Calculations on Fe9 La1 Si4 (space group I4/mcm, no. 140) with r2SCAN meta-GGA yield a volume of 13.5 Å³/atom. With linear response in r2SCAN, we obtain for Y2CuS (space group Cmcm) an electron-phonon coupling λ of 0.35. Calculations on the (311) surface of Sc2OsPd (space group Fm-3m) with r2SCAN+rVV10 yield a surface energy of 2.39 J/m2. With r2SCAN meta-GGA, we obtain for tetragonal ZrOS (space group P4/nmm, no. 129) a volume of 13.8 Å³/atom. In the lab, ZrOS (P213) shows a volume of 15.40 Å³/atom (diffraction). Calculations on Cd2 S4 Si1 (space group I-42m, no. 121) with PBEsol, with HSE06's band energies yield a momentum relaxation time of holes of 12 fs, a hole mobility along c, where the crystal is tetragonal, trigonal or hexagonal of 31 cm²/(V s), a hole mobility from full matrix elements, along the best axis of 31 cm²/(V s), a size of the Seebeck coefficient with 10¹⁸ holes per cm³, by that model of 500 μV/K, a holes' density-of-states mass on HSE06's bands of 1.37 mₑ and an electron mobility in the basal plane, where the crystal is tetragonal, trigonal or hexagonal of 160 cm²/(V s). With r2SCAN meta-GGA, we obtain for Hf2 N2 Ti1 (space group C2/m, no. 12) a volume of 13.0 Å³/atom. Calculations on Ge1 O4 Ti1 (space group Cmmm, no. 65) with Boltzmann equation in r2SCAN yield a share of the lattice thermal conductivity that is tunnelling between modes in r2SCAN at 300 K of 2.54 %, a ratio of the best direction's lattice thermal conductivity to the worst's at 300 K by the Boltzmann equation in r2SCAN of 2.14, a lattice thermal conductivity in its worst direction at 300 K by the Boltzmann equation in r2SCAN of 12.87 W/(m K), a mean width of the phonons, as a share of their frequency, in r2SCAN at 300 K of 2.3 % and a mean lattice thermal conductivity at 300 K by the Boltzmann equation in r2SCAN of 19.00 W/(m K). Calculations on Ba1 Co1 P2 Ru1 (space group I-4m2, no. 119) with r2SCAN+rVV10 yield a formation energy of -0.96 eV/atom. With Boltzmann equation in r2SCAN+rVV10, we obtain for ordered Mg0.5Cd0.5Te0.25Se0.75 (space group C2, no. 5) a share of the lattice thermal conductivity that is tunnelling between modes at 300 K by the Boltzmann equation in r2SCAN of 1.68 %, a ratio of the lattice thermal conductivity in r2SCAN with dispersion forces at 300 K in the best direction to that in the worst of 1.1, a lattice thermal conductivity in r2SCAN with dispersion forces at 300 K in the worst direction of 4.20 W/(m K), a mean width of the phonons, as a share of their frequency, in r2SCAN with dispersion forces at 300 K of 1.4 % and a mean lattice thermal conductivity at 300 K by the Boltzmann equation in r2SCAN of 4.39 W/(m K). With HSE06, of the electrons alone, at long wavelengths, we obtain for wolframite InNbO4 a birefringence of 0.098 and a refractive index of 2.123. Calculations on S2 Sb1 (space group C2/m, no. 12) with strained cells' stresses (r2SCAN+rVV10) yield a longitudinal modulus, as AMSET was given it of 54 GPa. Calculations on O7 Sc2 Si2 (space group P2_1/c, no. 14) with G₀W₀@r2SCAN yield a computed least direct gap by G0W0 with spin-orbit coupling of 8.26 eV and a computed excess of the least direct gap over the band gap by G0W0 with spin-orbit coupling of 0.21 eV.